First-principles data

tetragonal LiTlSe2 (I-42d), (110) surface plane, 10.5 Å thick film; HSE06 hybrid DFT; calculated band-gap energy: 2.06 eV
triclinic Pt2Cu13 (P-1), (100) surface plane, 10.6 Å thick film; r2SCAN+SOC; calculated band-gap energy: 0.00 eV
TiGe, slab model of the (001) surface, ≈9-Å-thick layer; LDA (VWN); calculated band-gap energy: 0.00 eV
cubic MgScZnIn (F-43m), (110) surface plane, 12.0 Å thick film; HISS; calculated band-gap energy: 0.00 eV
LaPt4Ni (P6/mmm); WC; calculated band-gap energy: 0.00 eV
tetragonal TaNb7 (I4/mmm), (100) surface plane, 11.6 Å thick film; HSE06 hybrid DFT; calculated band-gap energy: 0.00 eV
hexagonal Nb2IrAl3 (P6_3/mmc); PBEsol+DMFT; calculated band-gap energy: 0.00 eV
tetragonal FePt2 (I4_1/amd), (001) surface plane, 5.7 Å thick film; HISS; calculated band-gap energy: 0.00 eV
tetragonal Ti4NbCN4 (I4/mmm), (110) surface plane, 8.5 Å thick film; HISS; calculated band-gap energy: 0.00 eV
trigonal MgZn2P2 (P-3m1), (11-20) surface plane, 9.8 Å thick film; HSE06 hybrid DFT; calculated band-gap energy: 1.29 eV
rhombohedral MgPb3S2Se2 (R-3m), (10-10) surface plane, 3.6 Å thick film; DFT-LDA; calculated band-gap energy: 0.24 eV
orthorhombic CoSn4 (Ccce); LAK; calculated band-gap energy: 0.00 eV
tetragonal RaSr2F6 (I4/mmm), (100) surface plane, 4.2 Å thick film; HSE12; calculated band-gap energy: 7.81 eV
tetragonal Sr4PbSe5 (I4/m), (100) surface plane, 19.6 Å thick film; HISS+SOC; calculated band-gap energy: 2.17 eV
orthorhombic GaSeF (Pnnm), 2D sheet, 1L; GW (G0W0 from r2SCAN); calculated band-gap energy: 5.62 eV
trigonal Ti6Bi2N (P-3m1); vdW-DF2; calculated band-gap energy: 0.00 eV
monoclinic TiZrS4 (C2/c); LC-ωPBE; calculated band-gap energy: 5.89 eV
monazite-type strontium selenate; HSE12s; calculated band-gap energy: 6.53 eV
hexagonal SrGa5 (P6/mmm), (11-20) surface plane, 11.4 Å thick film; HSE06 hybrid DFT; calculated band-gap energy: 0.00 eV
Ba2Pt3Zn6 (P-62m), (10-10) surface, 6.8 Å film; HSE06 hybrid DFT; calculated band-gap energy: 0.00 eV
rhombohedral zinc carbodiimide (ZnCN2) (R-3m); HSE06 hybrid DFT; calculated band-gap energy: 3.46 eV; vs experiment: ZnCN2 (I-42d): band gap 4.32 eV (indirect gap)
BaSrIn4P4 (P2/m); r2SCAN0; calculated band-gap energy: 1.51 eV
perovskite KUO3; HSE06 hybrid DFT; calculated band-gap energy: 3.45 eV
orthorhombic Ca2MgSe3 (Immm); PBEsol+D3(BJ); calculated band-gap energy: 2.18 eV